Calculated properties

MEAM (force field) gives intermetallic MnCoNi6 in P4/mmm, no. 123 (uniaxial strain ε = -1% along [110]) a volume of 11.1 Å³/atom. DFT (PBE) gives silver yttrium germanide (AgY2Ge2) in P4/mbm, no. 127 a volume of 21.9 Å³/atom. DFT-LDA predicts that Ge2Y2Te5 in P-3m1, no. 164 (biaxially strained by +0.75% in the (0001) plane) has a volume of 29.7 Å³/atom. SevenNet-0 (machine-learned potential) gives ordered Ga0.5Al0.5N in P3m1, no. 156 (biaxially strained by +1% in the (11-20) plane) a volume of 11.3 Å³/atom. MACE-MPA-0 (machine-learned potential) gives GeSi5N8 in Pm (-1.5% biaxial strain in the (001) plane) a volume of 10.7 Å³/atom. DFT (PBEsol) predicts that ordered PdSe0.75S1.25 in R3, no. 146 (biaxially strained by +1% in the (10-10) plane) has a volume of 17.9 Å³/atom. PET-OMat-S (machine-learned potential) predicts that akimotoite (MgSiO3) (uniaxial strain ε = -2% along [0001]) has a volume of 8.9 Å³/atom. In the lab, unstrained MgSiO3 (R-3) shows a volume of 8.75 Å³/atom (diffraction). PET-OMat-S (machine-learned potential) gives intermetallic Co3Ag in P-6m2, no. 187 a volume of 12.7 Å³/atom. DFT (PBE) gives ordered Sn0.5Si0.5O2 in C2, no. 5 (biaxially strained by -1.2% in the (010) plane) a volume of 18.1 Å³/atom. PBE+D3(BJ) predicts that indium gallium aluminum oxide (In2GaAlO6) in P-6m2, no. 187 has a volume of 11.5 Å³/atom. revPBE gives CoNiGeSi in P21/m, no. 11 (biaxially strained by -2% in the (010) plane) a volume of 12.9 Å³/atom. PET-MAD-S 1.6 (machine-learned potential) predicts that ordered Si0.5Sn0.5 in Imm2, no. 44 has a volume of 27.1 Å³/atom. r2SCAN+rVV10 predicts that titanium tungsten nitride (TiWN2) in R-3m, no. 166 (pressurized to 1.5 GPa) has a volume of 9.7 Å³/atom. DFT (PBEsol) predicts that niobium titanium nitride (NbTiN2) in P4/mmm, no. 123 (biaxially strained by +1% in the (100) plane) has a volume of 10.1 Å³/atom. CHGNet 0.3.0 (machine-learned potential) gives Au in Im-3m, no. 229 a volume of 18.2 Å³/atom. Measurements on Au (Fm-3m) find a volume of 16.96 Å³/atom (diffraction). DFT (PBE) gives gallium scandium oxide (GaScO3) in R-3c, no. 167 a volume of 11.9 Å³/atom. DFT (PBE) predicts that indium aluminum oxide (InAlO3) in R32, no. 155 has a volume of 10.9 Å³/atom. DFT-LDA predicts that titanium hafnium silicide (TiHf2Si6) in C222, no. 21 has a volume of 15.0 Å³/atom. PET-OMAD-S (machine-learned potential) gives LaB6 in Pm-3m a volume of 10.3 Å³/atom. Experimentally, it has a volume of 10.26 Å³/atom (diffraction). SevenNet-l3i5 (machine-learned potential) predicts that intermetallic RuCoNi in I4mm, no. 107 has a volume of 11.7 Å³/atom. DFT (PBE) gives LuF3 in P-3m1 (-1.2% uniaxial strain along [0001]) (remark: doubtful) a volume of 13.7 Å³/atom. revTPSS gives Pb3Se2Te in Immm, no. 71 a volume of 30.7 Å³/atom. r2SCAN meta-GGA predicts that ordered Mg0.5Zn0.5S in P4/mmm, no. 123 has a volume of 16.9 Å³/atom. DFT (PBE) gives intermetallic Ni6Al7In2 in R3, no. 146 (uniaxial strain ε = +2.4% along [1-100]) a volume of 15.0 Å³/atom. GFN1-xTB (tight binding) predicts that AlB3N4 in Pm, no. 6 (uniaxial strain ε = -2% along [100]) has a volume of 8.0 Å³/atom. PET-OMat-S (machine-learned potential) predicts that intermetallic MnFePd6 in Fm-3m, no. 225 has a volume of 14.9 Å³/atom. DFT-LDA predicts that β-BiI (biaxially strained by +1.2% in the (100) plane) has a volume of 38.7 Å³/atom. Experiment gives unstrained BiI (C2/m) a volume of 39.78 Å³/atom (diffraction). DFT (PBE) predicts that intermetallic PtNi3Al4 in Pm, no. 6 has a volume of 13.1 Å³/atom. PBEsol+D3(BJ) predicts that SrSnO3 in Imma has a volume of 13.1 Å³/atom. In experiments on SrSnO3 (Pnma), the volume is 13.07 Å³/atom (diffraction). rev-vdW-DF2 predicts that WSbCl in P-6m2, no. 187 has a volume of 21.0 Å³/atom. DFT (PBEsol) gives potassium magnesium hydride (KMgH3) in Pm-3m, no. 221 (biaxially strained by +0.75% in the (001) plane) a volume of 12.6 Å³/atom. Experimentally, unstrained KMgH3 (Pm-3m) has a volume of 13.04 Å³/atom (diffraction). r2SCAN meta-GGA gives HgZnSTe in R3m, no. 160 a volume of 27.1 Å³/atom.